Calculated properties

RbYMnWO6 (P21) by r2SCAN (remark: not an altermagnet) => spin polarisation of the current along its most favourable direction 0.00 %, maximum altermagnetic spin splitting 0.00 eV, mean altermagnetic band splitting 0.000 eV
orthorhombic BaPd₂In (Pmmn) by LDA => shear modulus G 20 GPa, Young's modulus of elasticity 53 GPa
(112̄3)-oriented rhombohedral Nd₂Fe₁₅Al₂ surface (R3̄m) by r2SCAN => surface formation energy 1.82 J m⁻²
orthorhombic CrVSe₂Cl₂ (Pmm2) by r2SCAN+rVV10 (remark: the magnetic order is undecided) => largest local moment 2.85 μ_B, magnetization 0.45 T, energy of the lowest non-ferromagnetic order relative to the ferromagnetic state 0.0 meV per magnetic atom
hexagonal Zr₂GaN (P6₃/mmc) by r2SCAN => bulk modulus 156 GPa
tetragonal RbCuO (I4/mmm) by r2SCAN => V/N 21.8 Å³ per atom; vs observed: volume 22.04 Å³/atom (diffraction)
tetragonal MnCoAl₅ (P4/mmm) by r2SCAN => V/N 14.7 Å³ per atom
cubic PoO₂ (Fm3̄m) by r2SCAN => bulk modulus 185 GPa
NdNiO3 (Pnma), (001) surface by r2SCAN => WF 5.73 eV
monoclinic CaCrO(PO₄) (C2/c) by r2SCAN+U => shear modulus G 54 GPa, Young's modulus of elasticity 143 GPa
hexagonal YCuAl (P6̄2m) by r2SCAN => net spin moment 0.00 μB/atom
westerveldite (FeAs) by r2SCAN => formation energy -0.10 eV atom⁻¹; vs observed: formation enthalpy -43.51 kJ/mol, or -0.2255 eV/atom (westerveldite, 298.15 K)
Ag6CrF12 (R-3), (0001) surface by r2SCAN => surface formation energy 0.23 J m⁻²
(101̄2)-oriented wurtzite HgS surface by PBEsol => surface formation energy 0.31 J m⁻²
AgSb2F12 (P-1), (100) surface by r2SCAN+rVV10 => surface formation energy 0.22 J m⁻²
(010)-oriented monoclinic SrCoRuO₅ surface (P2₁/c) by r2SCAN => VBM depth below vacuum 4.66 eV
LiTlO2 (I41/amd) by AFQMC on cohesion (with the RPA's size correction) => AFQMC atomization energy per atom 3.62 eV atom⁻¹, correlation share of E_coh 54 %
C54 TiGe₂ by PBEsol => mass density 6.90 g/cm³, formation energy with respect to competing phases -60 meV atom⁻¹, Fermi-level density of states 0.36 per eV per atom; vs observed: density 6.69 g/cm³ (TiSi2 type, X-ray)
MgZnO2 (P3m1) by r2SCAN => net spin moment 0.00 μB/atom
monoclinic Zn₂Sn₂AsP₃ (C2) by r2SCAN => mass density 4.79 g/cm³, formation energy with respect to competing phases 3 meV atom⁻¹, E_coh per atom 3.08 eV atom⁻¹
Ca2PbO4 (Pbam) by r2SCAN => mass density 6.04 g/cm³, formation energy with respect to competing phases -41 meV atom⁻¹, E_coh per atom 4.98 eV atom⁻¹
tetragonal VMo₂O₆ (P4₂/mnm) by a test of r2SCAN+U's magnetic order (no splitting calculated) (remark: not an altermagnet) => average altermagnetic splitting ⟨ΔE⟩ from HSE06 0.000 eV
orthorhombic PbGa₂O₄ (Ama2) by HSE06 => calculated Eg (direct) 4.80 eV
(100)-oriented monoclinic CuCdGaS₃ surface (Cm) by r2SCAN (remark: may be polar) => surface formation energy 0.59 J m⁻²